formula	space group	expt.	method	result
hexagonal Lu₅Si₃	P6₃/mcm	a = 8.241 Å (Mn5Si3 type)	MS2	cell parameter a 8.158 Å; lattice constant c 6.070 Å
marcasite-type FeSe₂	Pnnm	a = 4.8, b = 5.782, c = 3.583 Å (diffraction, on the paper's own axes)	DFT-r2SCAN	cell parameter a 4.783 Å; cell length b 5.759 Å; lattice constant c 3.583 Å